{"formula": "calcium metaniobate (CaNb2O6)", "sg": "C2/m, No. 12", "xc": "PBEsol", "length of lattice vector a [Å]": 9.959, "unit cell dimension b [Å]": 3.807, "lattice constant c [Å]": 7.205}
{"formula": "SrCaGa2", "case": "(010) thin film, roughly 8 angstroms thick, using the ordered phase's crystallographic axes", "xc": "PBEsol", "length of lattice vector a [Å]": 4.427, "unit cell dimension b [Å]": 12.00, "avg. NN distance r_NN [Å]": 2.863, "thickness excluding van der Waals radii [Å]": 6.500}
{"formula": "TmPd2Sn", "sg": "Fm-3m, No. 225", "experimental value": "a = 6.668 Å (powder X-ray diffraction)", "xc": "PBEsol", "length of lattice vector a [Å]": 6.668}
{"formula": "Zn4HfSnO8", "sg": "P2/m", "xc": "HSE06", "length of lattice vector a [Å]": 5.211, "unit cell dimension b [Å]": 3.253, "lattice constant c [Å]": 9.657}